Computed values

At the HSE06 level, Sn3SeTeS in C2 (remark: doubtful: the cells may differ in a second way, such as a distortion that only some of them made, so their differences needn't come from the stated change) shows a cell volume per atom of 28.4 Å³/atom.
At the PBEsol level, HfZrN2 in P4/mmm, no. 123 shows a cell volume per atom of 11.6 Å³/atom.
According to LDA, Hf2Ir in I4/mmm, no. 139 has a cell volume per atom of 17.6 Å³/atom.
According to HSE12s, Ga5PAs3Sb in R3m has a cell volume per atom of 23.5 Å³/atom.
At the vdW-DF3-opt2 level, In5AlAs3Sb3 in P3m1, no. 156 shows a cell volume per atom of 31.2 Å³/atom.
At the PET-OMAD-S (machine-learned potential) level, InGaAl3Sb5 in Imm2, no. 44 shows a cell volume per atom of 30.0 Å³/atom.
At the PET-OMat-S+D3(BJ) (machine-learned potential) level, Zr3SSe5 in P3m1, no. 156 (biaxial ε_∥ = +2%, (0001) plane) shows a cell volume per atom of 24.6 Å³/atom.
At the r2SCAN+rVV10 level, Sc3Tl2InTe6 in C2/m, no. 12 shows a cell volume per atom of 30.8 Å³/atom.
At the HSE06 level, SrCaZnTeO6 in Cm, no. 8 shows a cell volume per atom of 12.2 Å³/atom.
At the MACE-MPA-0 (machine-learned potential) level, La2AlGa in Amm2 shows a cell volume per atom of 28.6 Å³/atom.
At the r2SCAN level, Sn3Si4C3 in R3m, no. 160 (biaxial ε_∥ = +1%, (0001) plane) shows a cell volume per atom of 18.2 Å³/atom.
According to r2SCAN, alpha-GeTe in R3m (-2.4% biaxial strain in the (10-10) plane) has a cell volume per atom of 27.8 Å³/atom. In experiments on unstrained GeTe (Fm-3m), the volume is 26.81 Å³/atom (diffraction).
At the PET-MAD-S 1.6 (machine-learned potential) level, PbSnSeTe in R3m, no. 160 shows a cell volume per atom of 31.3 Å³/atom.
According to HISS, Cr3Si-type V3Pt (uniaxial strain ∥ [110]: +1.5%) has a cell volume per atom of 13.5 Å³/atom. Measurements on unstrained V3Pt (Pm-3n) find a volume of 13.89 Å³/atom (diffraction).
According to r2SCAN, Mo4AlGeC2 in P-6m2, no. 187 has a cell volume per atom of 13.3 Å³/atom.
At the r2SCAN-L level, Ba2SSe in R-3m shows a cell volume per atom of 34.4 Å³/atom.